Calculated properties

DFT-LDA predicts that tausonite (SrTiO3) (at 4 gigapascals) has an average electron effective mass of 0.51 m₀. In the lab, SrTiO3 (Pm-3m) shows an electron mass of 1.5 mₑ (a cyclotron mass, at a low temperature, by quantum oscillations, on electron-doped single crystals).